First-principles data

Q: What does DFT (LDA) give for Ti2CoAl (space group F-43m)?
A: The DOS within ~0.2 eV of EF is 1.123 states/eV per atom, the mean Fermi velocity ⟨vF⟩ is 1.435 10⁵ m/s, the spin polarisation of the electronic states near the Fermi level is 83.32 % and the maximum atom-resolved spin moment is 1.108 Bohr magnetons.

Task: estimate the hybrid DFT (HSE06) result for 2H-GaP (+0.75% biaxial strain parallel to (10-10)).
Answer: computed Eg 2.1 eV
As measured, GaP (P63mc) has a band gap of 2.19 eV (nanostructure, film, 10 K, photoluminescence excitation).

Task: estimate the r2SCAN+D4+SOC result for Al2Ga3InAs6 (space group Pmm2, No. 25) (remark: doubtful: it includes the strain energy of another functional's geometry).
Answer: enthalpy of formation -0.5 eV/atom

Task: estimate the TASK result for Al3GaN4 (space group P3m1, No. 156) (-1.2% uniaxial strain parallel to [0001]).
Answer: computed Eg 4.9 eV
In the lab, Al0.75Ga0.25N (alloy, wurtzite, P63mc) shows a band gap of 5.25 eV (film, 300 K, deep-UV photoluminescence).

Q: What does HISS give for AuKSe2 (space group P4/mbm, No. 127)?
A: The computed Eg is 2.1 eV.

Q: What does DFT (PBEsol) give for MgPd3 (space group I4/mmm, No. 139)?
A: The computed Eg is 0.0 eV.

Q: What does hybrid DFT (HSE06) give for HfZnIn2N4 (space group Pm, No. 6)?
A: The computed minimum direct band gap is 1.640 eV and the hole effective mass (harmonic mean over directions) is 0.497 m_0.

Task: estimate the DFT (r2SCAN) result for CSi3 (space group Cm, No. 8).
Answer: computed Eg 0.0 eV

Task: estimate the DFT (LDA) result for In3Ni2 (space group P-3m1, No. 164).
Answer: DOS within ~0.2 eV of EF 0.339 states/eV per atom

Task: estimate the PET-MAD-S 1.6 (machine-learned potential) result for Al3ScN4 (space group Amm2, No. 38).
Answer: average lattice thermal conductivity at 300 K 89.58 W/mK and isotropic average of the lattice thermal conductivity tensor at 300 K in the absence of isotopic disorder 89.65 W/mK

Q: What does DFT (PBEsol) give for ScSbS3 (space group R3c, No. 161)?
A: The computed minimum direct band gap is 1.382 eV.

Q: What does optB88-vdW give for Mo2TaZr (space group Fm-3m, No. 225) (keeping the ZrTaNb2 lattice)?
A: The DOS within ~0.2 eV of EF is 1.331 states/eV per atom and the mean Fermi velocity ⟨vF⟩ is 4.636 10⁵ m/s.

Task: estimate the DFT (r2SCAN) result for AgZrTi (space group I4mm, No. 107).
Answer: density ρ 7.139 g/cm³, avg. NN distance rNN 2.869 Å, unit-cell parameter a 3.125 Å, length of lattice vector c 11.77 Å and average nearest-neighbor distance at the 12-coordinate Ti site 2.969 Å

Task: estimate the DFT (PBEsol) result for RbAgAu2Se2 (space group C2/m).
Answer: total (electronic + ionic) dielectric constant 10

Q: What does rev-vdW-DF2 give for B2NP (space group P-4m2) (+2.4% biaxial strain in the (001) plane, other dimensions held)?
A: The me* is 0.32 m_0.

Task: estimate the hybrid DFT (HSE06) result for Lu2Ba3O7 (space group I4/mmm, No. 139) (-1% biaxial strain parallel to (110)).
Answer: computed Eg 0.0 eV

Q: What does PET-OMAD-S (machine-learned potential) give for ZnMgO2 (space group P4/nmm, No. 129) (under an applied pressure of 1.5 GPa)?
A: The atomic volume is 9 Å³/atom.

Task: estimate the r2SCAN+SOC result for PtGeS (space group P213).
Answer: hole effective mass (harmonic mean over directions) 0.339 m_0

Task: estimate the MACE-MPA-0 (machine-learned potential) result for Mg2STe (space group R-3m, No. 166).
Answer: atomic volume 22 Å³/atom

Q: What does hybrid DFT (HSE06) give for GaAgPt2 (space group P4/mmm, No. 123)?
A: The enthalpy of formation is -0.5 eV/atom.

Task: estimate the r2SCAN+D3(BJ)-ATM result for HgK2Br2Cl2 (space group C2/m, No. 12) (remark: doubtful: it includes the strain energy of another functional's geometry).
Answer: enthalpy of mixing ΔH_mix from the C2/m end members K2HgCl4 and K2HgBr4 2.770 meV per atom

Q: What does vdW-DF3-opt1 give for Si2CGe (space group P3m1, No. 156) (+2.4% biaxial strain parallel to (0001))?
A: The DOS within ~0.2 eV of EF is 0.188 states/eV per atom, the mean Fermi velocity ⟨vF⟩ is 4.102 10⁵ m/s, the energy difference ΔE with respect to the unstrained lattice is 11.45 meV per atom and the average of the two in-plane principal stresses (tension taken as positive) is 5.036 GPa.

Q: What does DFT (LDA) give for CuCd3 (space group Pmm2, No. 25) (keeping the Ag3Cu lattice) (remark: doubtful)?
A: The mean Fermi velocity ⟨vF⟩ is 13.24 10⁵ m/s.

Task: estimate the r2SCAN+D3(BJ) result for NbTa2Si2 (space group P4/mbm, No. 127).
Answer: enthalpy of formation -0.7 eV/atom